DFT results

When MoVTaO₈ in Cm, monoclinic is calculated with DFT-PBEsol, the m_e* is 1.12 m_0.
We ran DFT-PBEsol on Sn₂CaSrO₆ in Fm3̄m, cubic and found that its m_e* is 0.21 m_0.
When Al₂GaInN₄ in P3m1, trigonal (-0.5% uniaxial strain along [1-100]) is calculated with DFT-PBEsol, the m_e* is 0.20 m_0.
When TiSnPb₂O₆ in Fm3̄m, cubic is calculated with DFT (LDA), the m_e* is 0.27 m_0.
We ran DFT-PBE on Mn₂SrO₄ in C2/c, monoclinic (+1% uniaxial strain along [100]) (remark: doubtful) and found that its m_e* is 1.38 m_0.
When W3MoSe5Te3 in P3m1 is calculated with GLLB-SC, the m_e* is 0.47 m_0.
When SnSiGe₂O₈ in P1̄, triclinic is calculated with DFT-PBE, the m_e* is 0.24 m_0.
We ran DFT (LDA) on BaHF in F4̄3m, cubic (remark: doubtful) and found that its m_e* is 1.58 m_0.
When TiSiO₄ in Cmmm, orthorhombic is calculated with mBJ, the m_e* is 1.09 m_0.
We ran DFT-PBE on InAlAs2 in F-43m (on the lattice of InAlP2) and found that its m_e* is 0.25 m_0.
When Zn₃MgS₃Se in R3m, rhombohedral (+0.5% uniaxial strain along [1-100]) is calculated with PBE+D3(BJ), the m_e* is 0.17 m_0.
We ran PBEsol+D3 on GaAl2N2P in P21 (remark: doubtful) and found that its m_e* is 0.23 m_0.
When Ga₂InAlO₆ in P3̄m1, trigonal is calculated with DFT-PBE, the m_e* is 0.24 m_0.
We ran r2SCAN+rVV10 on Sr2Bi2Se5 in P-3m1 and found that its m_e* is 0.24 m_0.
We ran rev-vdW-DF2 on Sn2ZrTiO6 in Pmm2 (+1.5% uniaxial strain along [010]) (remark: doubtful) and found that its m_e* is 0.52 m_0.
When SnTi₂PbO₆ in P4/mmm, tetragonal is calculated with DFT-PBE (remark: doubtful), the m_e* is 0.68 m_0.
We ran DFT-PBE on TaLiO₃ in R3̄c, rhombohedral (at 12 GPa) and found that its m_e* is 0.67 m_0.
We ran DFT-PBEsol on Al₄GaInP₆ in C222, orthorhombic (+0.75% uniaxial strain along [010]) (remark: doubtful) and found that its m_e* is 0.36 m_0.
We ran DFT-PBEsol on BaSrTi2O6 in Amm2 (at 6 GPa) and found that its m_e* is 0.54 m_0.
We ran DFT (LDA) on YGe₂SbTe₅ in P3m1, trigonal and found that its m_e* is 0.34 m_0.
We ran PBE+D3(BJ) on PtSnS₄ in P3̄m1, trigonal (+1% biaxial strain in the (0001) plane) and found that its m_e* is 0.40 m_0.
In experiments on Cu2O (Pn-3m), the electron mass is 1 m_e (cuprite, single crystal, 1.2 K, magneto-absorption up to 32 T with exciton level fit). We ran DFT-r2SCAN on cuprite Cu₂O and found that its m_e* is 0.92 m_0.
We ran DFT-PBEsol on TiHfSrBaO₆ in Pmm2, orthorhombic and found that its m_e* is 0.63 m_0.
We ran DFT-PBE on CaHgZn2S4 in P3m1 and found that its m_e* is 0.16 m_0.
When Zn₇MgO₈ in Pm, monoclinic (+1.6% uniaxial strain along [010], other dimensions held) is calculated with DFT (LDA), the m_e* is 0.17 m_0.
We ran TPSS on M'-TaYO₄ in P2/c, monoclinic (-1% biaxial strain in the (100) plane) and found that its m_e* is 1.69 m_0.
When SrPbTi2O6 in Pmm2 is calculated with DFT-PBE (remark: doubtful), the m_e* is 0.95 m_0.
When H₄AsF in P6₃mc, hexagonal is calculated with DFT-PBEsol (remark: doubtful), the m_e* is 0.58 m_0.
We ran GFN1-xTB (tight binding) on Mo₃WS₈ in P6̄m2, hexagonal (remark: doubtful: it relaxed to a cell whose proportions differ from the given one's by over 8%) and found that its m_e* is 0.90 m_0.
We ran DFT-PBEsol on Al₂GaN₃ in Immm, orthorhombic (+1.6% uniaxial strain along [100], other dimensions held) and found that its m_e* is 0.37 m_0.
We ran DFT-PBEsol on AlGaCu₂Te₄ in I4̄, tetragonal (remark: doubtful) and found that its m_e* is 0.20 m_0.
When Pb2HfTiO6 in Fm-3m is calculated with DFT-r2SCAN (remark: doubtful), the m_e* is 0.85 m_0.